* YTiNbIr2 [I-4m2, #119]: PBEsol ΔHf -0.67 eV per atom
* Na2LiCu3Ge6 [R32]: r2SCAN volume 21.2 A^3/atom
* IrSbTe [P213, #198], under biaxial strain of +2% in the (111) plane: PBEsol volume 22.4 A^3/atom
* CoNi3Au2Sn8 [Pm, #6], lattice fixed to that of CoPd3Au2Sn8: GAM calculated Eg 0.00 eV
* WPt7 [Fm-3m, #225]: EAM (force field) shear modulus (VRH average) 50.33 GPa, E_Hill 141.3 GPa, elastic stiffness coefficient c11 285.7 GPa, elastic stiffness coefficient c12 222.3 GPa, elastic stiffness coefficient c44 68.59 GPa, Hill-averaged Poisson ratio 0.403
* BaBi [P63/mmc, #194]: optPBE-vdW ΔHf -0.92 eV per atom
* alpha-SnSe: r2SCAN+rVV10 cell parameter a 11.60 Å, b 4.131 Å, cell parameter along the c axis 4.573 Å, volumetric mass density 5.995 g/cm3, mean NN distance 2.755 Å, min. Se–1NN distance 2.755 Å [measured: a = 11.501, b = 4.153, c = 4.445 Å (orthorhombic Pnma layered, 295 K, earlier experimental crystal structure, on the paper's own axes), density 6.18 g/cm³ (orthorhombic)]
* AuNiO2 [C2/c, #15], lattice fixed to that of AgNiO2: AM05 net magnetization 0.18 Bohr magnetons per atom
* Sm4SbSe3 [I4/mmm, #139], under biaxial strain of -2% in the (001) plane: HSE06 (remark: doubtful: the cells may be in different spin or electronic states, so their differences needn't come from the stated change) electronic DOS in a window of about ±0.2 eV centered on the Fermi energy 0.813 states/eV per atom, electron spin polarization in an energy window around EF 99.90 %, maximum site-projected spin moment 5.747 μ_B
* keatite (SiO2): PBEsol calculated lowest direct bandgap 5.614 eV [measured: SiO2 (P42/mnm): optical gap 8.75 eV (single crystal, 290 K, optical absorption threshold)]
* fcc Fe, under uniaxial strain of -1.5% in the [110] direction: MACE-MPA-0 (machine-learned potential) E_strain 1.287 meV atom⁻¹, uniaxial normal stress (compression negative) -2.882 GPa
* La4Rh2Cu3Au [Cm, #8], under biaxial strain of +1% in the (001) plane: PBEsol electronic DOS in a window of about ±0.2 eV centered on the Fermi energy 0.631 states/eV per atom, E_strain 0.998 meV atom⁻¹, mean biaxial stress (tension positive) 0.797 GPa
* ordered Rb0.5K0.5C [P-1, #2]: PBEsol+D3 (remark: doubtful: it includes the strain energy of another functional's geometry) ΔHf 0.38 eV per atom
* Fe2Ga2Se5 [P-3m1]: r2SCAN+rVV10 (remark: not the ground state) net magnetization 0.89 Bohr magnetons per atom
* Y8C2BiP3 [Amm2]: r2SCAN electronic DOS in a window of about ±0.4 eV centered on the Fermi energy 0.654 states/eV per atom
* C14H16N2S6 [P-1, #2], 4 GPa: HISS electron band mass 1.28 m_0
* Cr3MnSe8 [R-3m], -4.5% biaxial strain in the (0001) plane: HSE06 maximum site-projected spin moment 3.514 μ_B
* MgScSi6 [P4/mmm, #123]: SOGGA11 ΔHf 0.05 eV per atom
* W3Se3S2Te [Cm]: r2SCAN+D3(BJ) energy at which optical absorption first reaches 10 per micrometre 1.834 eV, optical reflectivity at a wavelength of 589 nm 39.50 %, real refractive index (589 nm) 4.316, k (589 nm) 0.524, real refractive index (193 nm) 2.017, k (193 nm) 2.340
* NpH2 [Fm-3m]: PBEsol (remark: not the ground state; doubtful) electronic DOS in a window of about ±0.2 eV centered on the Fermi energy 1.467 states/eV per atom
* ZnO2 [P42/mnm, #136]: PBEsol calculated Eg 0.00 eV [measured: ZnO2 (Pa-3): band gap 4.6 eV (nanostructure, optical absorption)]
* Fe5Zn [Cmmm]: r2SCAN electron spin polarization in an energy window around EF -38.76 %, maximum site-projected spin moment 2.748 μ_B
* In2PAs [P-3m1], P-3m1 order with 12% unlike pairs: HSE06 (remark: doubtful: it includes the strain energy of another functional's geometry) ΔHf 0.00 eV per atom
* KLiNb2S6 [R3, #146]: SevenNet-0 (machine-learned potential) elastic stiffness coefficient c44 3.65 GPa, Hill-averaged Poisson ratio 0.319, longitudinal wave velocity of the polycrystalline aggregate 3.371 km/s, isotropic aggregate VS 1.739 km/s, Debye temperature (elastic) 196.0 K